Simulation summary

* INbP (space group P-6m2), at 1.5 GPa: rev-vdW-DF2 lattice constant a 3.498 Å, lattice constant c 12.56 Å, density 6.259 g/cm³, mean distance to the nearest neighbour 2.674 Å, shortest distance from I to its first shell of neighbours 2.832 Å, longest distance from I to its first shell of neighbours 2.832 Å
* FeNiPt2 (space group P4/mmm), +1.2% uniaxial strain along [001]: GGA-PBE lattice constant a 2.710 Å, lattice constant c 7.492 Å, density 15.23 g/cm³, mean distance to the nearest neighbour 2.679 Å, shortest distance from Ni to its first shell of neighbours 2.678 Å, longest distance from Ni to its first shell of neighbours 2.710 Å; vs experiment: unstrained FeNiPt2 (ferronickelplatinum, P4/mmm): a = 3.871, c = 3.635 Å, density = 15.39 g/cm³
* As3GaIn3P (space group Pmm2): GGA-PBEsol lattice constant a 4.190 Å, lattice constant b 4.194 Å, lattice constant c 11.89 Å, density 5.324 g/cm³, mean distance to the nearest neighbour 2.545 Å, shortest distance from Ga to its first shell of neighbours 2.489 Å
* Ge2SiSn (space group Cm): r²SCAN lattice constant a 15.31 Å, lattice constant b 4.100 Å, lattice constant c 9.853 Å, density 4.893 g/cm³, mean distance to the nearest neighbour 2.464 Å, β of the conventional cell 105.9 °
* AlAsO4 (space group P3121), +3% biaxial strain in the (0001) plane: GGA-PBE lattice constant a 5.291 Å, lattice constant c 11.32 Å, density 3.010 g/cm³, mean distance to the nearest neighbour 1.721 Å, shortest distance from As to its first shell of neighbours 1.708 Å, longest distance from As to its first shell of neighbours 1.712 Å; vs experiment: unstrained AlAsO4 (P3121): a = 5.03, c = 11.234 Å (diffraction); unstrained AlAsO4 (trigonal, P3121): density = 3.359 g/cm³
* Sn3Ge6Si (space group R3m), -1% biaxial strain in the (0001) plane: GGA-PBEsol lattice constant a 4.146 Å, lattice constant c 51.51 Å, density 5.327 g/cm³, mean distance to the nearest neighbour 2.505 Å, shortest distance from Si to its first shell of neighbours 2.401 Å, longest distance from Si to its first shell of neighbours 2.562 Å
* wurtzite SZn (space group P63mc): GGA-PBE lattice constant a 3.845 Å, lattice constant c 6.306 Å, density 4.008 g/cm³, mean distance to the nearest neighbour 2.357 Å; vs experiment: a = 3.823, c = 6.256 Å (wurtzite), density = 4.089 g/cm³ (wurtzite 2H, X-ray density)
* GeNi4Si3 (space group Pm), +0.8% uniaxial strain along [001]: GGA-PBE lattice constant a 5.211 Å, lattice constant b 3.392 Å, lattice constant c 5.718 Å, density 6.434 g/cm³, mean distance to the nearest neighbour 2.304 Å, shortest distance from Si to its first shell of neighbours 2.281 Å
* InAlN2 (space group Cm): GGA-PBE lattice constant a 12.23 Å, lattice constant b 3.334 Å, lattice constant c 5.827 Å, density 5.362 g/cm³, mean distance to the nearest neighbour 1.974 Å, β of the conventional cell 117.7 °
* NbO2 (space group I41/a), -1.6% uniaxial strain along [001]: r²SCAN lattice constant a 9.739 Å, lattice constant c 5.896 Å, density 5.934 g/cm³, mean distance to the nearest neighbour 1.955 Å, shortest distance from O to its first shell of neighbours 1.928 Å, longest distance from O to its first shell of neighbours 2.165 Å; vs experiment: unstrained NbO2 (tetragonal, I41/a): density = 5.9 g/cm³ (theoretical density)
* NbS5Ta (space group Imma): GGA-PBE lattice constant a 4.841 Å, lattice constant b 9.489 Å, lattice constant c 15.17 Å, density 4.139 g/cm³, mean distance to the nearest neighbour 2.346 Å, shortest distance from Ta to its first shell of neighbours 2.225 Å
* C6Ta5Zr (space group P2/m): GGA-PBEsol lattice constant a 5.480 Å, lattice constant b 3.166 Å, lattice constant c 7.756 Å, density 13.18 g/cm³, mean distance to the nearest neighbour 2.223 Å, β of the conventional cell 90.05 °
* C5Nb4V (space group R-3m): GGA-PBEsol lattice constant a 3.110 Å, lattice constant c 37.85 Å, density 7.584 g/cm³, mean distance to the nearest neighbour 2.183 Å, shortest distance from C to its first shell of neighbours 2.123 Å, longest distance from C to its first shell of neighbours 2.223 Å
* BaCoO2 (space group P3121): PBE+U lattice constant a 5.914 Å, lattice constant c 6.754 Å; vs experiment: a = 5.85, c = 6.73 Å (diffraction)
* As2CaGa2 (space group R-3m): GGA-PBE lattice constant a 4.038 Å, lattice constant c 25.21 Å, density 4.609 g/cm³, mean distance to the nearest neighbour 2.615 Å, shortest distance from As to its first shell of neighbours 2.552 Å, longest distance from As to its first shell of neighbours 2.552 Å; vs experiment: As2CaGa2 (trigonal): density = 4.793 g/cm³ (200 K, calculated from X-ray cell)
* Mg7O8Zn (space group P2/m), +1.5% biaxial strain in the (010) plane: GGA-PBE lattice constant a 5.293 Å, lattice constant b 2.993 Å, lattice constant c 10.14 Å, density 3.817 g/cm³, mean distance to the nearest neighbour 2.135 Å, shortest distance from O to its first shell of neighbours 2.121 Å
* Mg3Te4Zn (space group Cmmm), -1.5% uniaxial strain along [001]: r²SCAN lattice constant a 8.477 Å, lattice constant b 11.71 Å, lattice constant c 4.146 Å, density 5.236 g/cm³, mean distance to the nearest neighbour 2.832 Å, shortest distance from Te to its first shell of neighbours 2.700 Å
* AgLuSe2 (space group P212121), +2.4% uniaxial strain along [100]: r²SCAN lattice constant a 4.246 Å, lattice constant b 6.773 Å, lattice constant c 13.47 Å, density 7.556 g/cm³, mean distance to the nearest neighbour 2.734 Å, shortest distance from Se to its first shell of neighbours 2.707 Å; vs experiment: unstrained AgLuSe2 (orthorhombic, AgErSe2 type, P212121): density = 7.64 g/cm³ (X-ray density)
* Al5NiTi2 (space group P2), at 16 GPa: GGA-PBEsol lattice constant a 4.531 Å, lattice constant b 5.366 Å, lattice constant c 4.620 Å, density 4.473 g/cm³, mean distance to the nearest neighbour 2.570 Å, shortest distance from Ti to its first shell of neighbours 2.539 Å
* Ge2Sc2Te5 (space group P-3m1), +1.6% biaxial strain in the (0001) plane: rev-vdW-DF2 lattice constant a 4.236 Å, lattice constant c 16.87 Å, density 5.532 g/cm³, mean distance to the nearest neighbour 2.932 Å, shortest distance from Sc to its first shell of neighbours 2.855 Å, longest distance from Sc to its first shell of neighbours 3.083 Å
* Ni9Tl5B4 (space group P6/mmm): GGA-PBE lattice constant a 5.393 Å, lattice constant c 9.952 Å
* CsLaMoO5 (space group P4/nmm), at 9 GPa: GGA-PBEsol lattice constant a 5.717 Å, lattice constant c 7.613 Å, density 5.976 g/cm³, mean distance to the nearest neighbour 2.036 Å, shortest distance from Mo to its first shell of neighbours 1.741 Å, longest distance from Mo to its first shell of neighbours 1.874 Å
* Ge5Si4Sn (space group I-4): r²SCAN lattice constant a 8.929 Å, lattice constant c 5.656 Å, density 4.377 g/cm³, mean distance to the nearest neighbour 2.423 Å
* N4NbSc2Ta (space group P-6m2): GGA-PBE lattice constant a 3.078 Å, lattice constant c 10.62 Å, density 7.999 g/cm³, mean distance to the nearest neighbour 2.217 Å
* Tb3CoPt2Ga3 (space group P-62m): GGA-PBE lattice constant a 7.128 Å, lattice constant c 3.954 Å
* Pd3AuCu4 (space group Pmm2), -1% uniaxial strain along [001]: GGA-PBEsol lattice constant a 3.837 Å, lattice constant b 5.316 Å, lattice constant c 5.221 Å, density 12.01 g/cm³, mean distance to the nearest neighbour 2.566 Å, shortest distance from Cu to its first shell of neighbours 2.539 Å
* Mg3Gd8Co (space group P63mc): PBE+U lattice constant a 10.76 Å, lattice constant c 6.918 Å
* F7GaNiTl2 (space group Imma): PBE+U lattice constant a 7.734 Å, lattice constant b 10.72 Å, lattice constant c 8.340 Å
* Cl5La2Na2Sb (space group I4/mmm), at 4 GPa: PBE+D3(BJ) lattice constant a 5.848 Å, lattice constant c 16.87 Å, density 3.585 g/cm³, mean distance to the nearest neighbour 2.802 Å, shortest distance from Na to its first shell of neighbours 2.988 Å, longest distance from Na to its first shell of neighbours 3.315 Å
* Eu2Ge2Ru2Sm (space group Pbcm): PBE+U lattice constant a 6.003 Å, lattice constant b 7.868 Å, lattice constant c 13.67 Å
* Mg3Na2P2S (space group P4/mmm), -2.4% biaxial strain in the (001) plane: GGA-PBEsol lattice constant a 3.755 Å, lattice constant c 10.24 Å, density 2.450 g/cm³, mean distance to the nearest neighbour 2.582 Å, shortest distance from Na to its first shell of neighbours 2.655 Å, longest distance from Na to its first shell of neighbours 3.278 Å
* NaNiTeO4 (space group Imma): PBE+U lattice constant a 6.344 Å, lattice constant b 6.652 Å, lattice constant c 8.859 Å